ThO2 (Fm-3m) by PET-MAD-S 1.6 (machine-learned potential) → cell volume per atom 14.7 Å^3/atom [measured: volume = 14.57 Å³/atom (diffraction)]
NTi (Fm$\bar{3}$m), cell parameters taken from ScN by DFT (PBE) → average nearest-neighbor distance ⟨d$_{NN}$⟩ 2.259 Å, mean bond length between the Ti site and its 6 nearest neighbours 2.259 Å
Al$_{2}$N$_{7}$Sc$_{5}$ (C2/m) by PET-OMAD-S (machine-learned potential) → formation energy -1.82 eV per atom
O$_{2}$SnZn (R3m) by DFT (PBEsol) → formation energy -1.20 eV per atom
marcasite FeS$_{2}$, +2% biaxial (001) strain at constant perpendicular cell length by HSE06 hybrid DFT → calculated lowest direct band-gap energy E$_{dir}$ 2.638 eV
TiCrN2 (P2/m) by MACE-MPA-0 (machine-learned potential) (remark: without LO-TO splitting) → highest phonon wavenumber at q = 0 (without LO–TO splitting) 474 cm-1
Ba$_{3}$O$_{6}$Sc$_{2}$ (I4/mmm) by DFT (PBEsol) → cell volume per atom 16.3 Å^3/atom
Ge$_{4}$SSe$_{3}$ (P2$_{1}$), -1.2% [010] uniaxial strain by DFT-LDA → calculated bandgap 0.63 eV [measured: GeS0.25Se0.75 (alloy, Pnma): band gap = 1.27 eV (nanostructure, diffuse reflectance)]